{"compound": "Y2ZrN3", "space_group": "P-3m1", "system": "at 4 GPa", "method": "r2SCAN+D3(BJ)", "density of states within about 0.2 eV of the Fermi level [states/eV per atom]": 0.178}
{"compound": "trigonal AlBN2", "space_group": "#156", "system": "+0.5% isotropic strain within the (0001) plane", "method": "DFT (LDA)", "volume [Å³ per atom]": 8}
{"compound": "rhombohedral ScSbNi2O6", "space_group": "#146", "system": "-1.5% isotropic strain within the (11-20) plane", "method": "DFT-PBEsol", "remark": "not the ground state", "volume [Å³ per atom]": 11}
{"compound": "trigonal Fe5Ge", "space_group": "#164", "method": "PET-OMat-S (machine-learned potential)", "shear modulus (Hill average) [GPa]": 65.43, "Young's modulus (Hill average) [GPa]": 169.7, "elastic constant C11 [GPa]": 269.7, "elastic constant C12 [GPa]": 95.59, "elastic constant C13 [GPa]": 61.79, "elastic constant C33 [GPa]": 275.6}
{"compound": "rhombohedral Cd3Mg2Se5", "space_group": "#166", "system": "[1-100], [11-20] shear strain component = +1.8%", "method": "PET-OMAD-S (machine-learned potential)", "lowest optical phonon at the zone centre (negative if imaginary) [cm⁻¹]": 41.23}
{"compound": "orthorhombic Pb2SeTe", "space_group": "#25", "system": "+2.4% [010] uniaxial strain, lateral dimensions fixed", "experiment": "unstrained PbSe0.5Te0.5 (alloy, Fm-3m): band gap 0.3 eV (300 K, optical gap)", "method": "HISS", "calculated smallest direct gap [eV]": 0.920, "energy relative to the unstrained cell [meV/atom]": 6.102, "uniaxial stress, positive in tension [GPa]": 2.395}
{"compound": "tetragonal CdAg2S4", "space_group": "#88", "method": "DFT-PBEsol", "volume [Å³ per atom]": 19}
{"compound": "orthorhombic Mo5Ta", "space_group": "#65", "system": "-1% isotropic strain within the (001) plane", "method": "DFT-PBEsol", "remark": "without LO-TO splitting", "highest zone-center phonon [cm⁻¹]": 276}
{"compound": "SrClI", "space_group": "Pnma", "method": "DFT-HSE06", "calculated band gap [eV]": 4.8}
{"compound": "monoclinic Al2InSc2N5", "space_group": "#12", "system": "(001)-plane biaxial strain: +2%, cell clamped out of plane", "method": "DFT (LDA)", "calculated band gap [eV]": 1.6}
{"compound": "rhombohedral In3BP3As", "space_group": "#160", "method": "GFN1-xTB (tight binding)", "volume [Å³ per atom]": 23}
{"compound": "tetragonal RuW4", "space_group": "#87", "method": "DFT-PBEsol", "volume [Å³ per atom]": 15}
{"compound": "Sr2CaInO", "space_group": "P4/mmm", "method": "DFT-HSE06", "remark": "without LO-TO splitting", "highest zone-center phonon [cm⁻¹]": 331}
{"compound": "CdZn3STe3", "space_group": "R3m", "method": "DFT-r2SCAN", "static dielectric constant": 11}
{"compound": "rhombohedral PtMnBr6", "space_group": "#148", "method": "DFT-PBEsol", "volume [Å³ per atom]": 25}
{"compound": "scheelite-type VLuO4", "space_group": "#88", "system": "(110)-plane biaxial strain: +2.4%, cell clamped out of plane", "method": "DFT-r2SCAN", "static dielectric constant": 18}
{"compound": "orthorhombic TeO2", "space_group": "#43", "system": "+1% isotropic strain within the (001) plane", "experiment": "unstrained TeO2 (α, P41212): optical gap 3.75 eV", "method": "PBE0", "calculated band gap [eV]": 5.0}
{"compound": "rhombohedral Al6Si5", "space_group": "#167", "method": "r2SCAN+rVV10", "electron effective mass [electron masses]": 0.24}
{"compound": "cubic LiCsSO4", "space_group": "#216", "method": "SevenNet-l3i5 (machine-learned potential)", "bulk modulus [GPa]": 36}
{"compound": "trigonal AlGa5N4Sb2", "space_group": "#156", "method": "DFT-r2SCAN", "density [g/cm³]": 5.604, "mean distance to the nearest neighbour [Å]": 2.073, "lattice constant a [Å]": 3.154, "lattice constant c [Å]": 23.22, "mean distance from the Sb site to its 4 nearest neighbours [Å]": 3.048}
{"compound": "TaNbCo", "space_group": "Fmmm", "method": "DFT-r2SCAN", "volume [Å³ per atom]": 15}
{"compound": "monoclinic Ga4TeS3Se2", "space_group": "#8", "method": "DFT-HSE06", "highest zone-centre vibration of the computed cell [cm⁻¹]": 371.1}
{"compound": "RbLi2ScSb2", "space_group": "P-3m1", "method": "AM05", "remark": "doubtful", "electron effective mass [electron masses]": 0.73}
{"compound": "pyrite-type GeN2", "method": "DFT (LDA)", "remark": "without LO-TO splitting", "highest zone-center phonon [cm⁻¹]": 1033}